crystal, space group, functional, remark, result, observed
Cu3Sn, #221, mBEEF, -, mean atomic volume 13.7 Å3/atom, "Cu3Sn (Cmcm): volume 14.29 Å³/atom (293 K, diffraction)"
AuInAg2, P4/mmm, MS2, -, mean atomic volume 18.1 Å3/atom, -
Ti3VCN, #44, r²SCAN, -, mean atomic volume 12.5 Å3/atom, -
ZnCd2Hg3Te6, #156, r²SCAN, without LO-TO splitting, maximum zone-center phonon frequency (no LO-TO splitting) 179 cm^-1, -